Simulation summary

Formula & Space group & Theory & Volume [Å³/atom] & measured \\
\hline
monazite-type CaO$_{4}$Se & No. 14 & DFT-r2SCAN & 13.1 & - \\
rock-salt CsH & No. 225 & DFT-r2SCAN & 32.5 & volume = 32.40 Å³/atom (diffraction) \\
NaInO & C2/m & DFT-r2SCAN & 17.2 & - \\
Al$_{3}$Sb$_{3}$Ti$_{10}$ & No. 189 & DFT-r2SCAN & 17.8 & - \\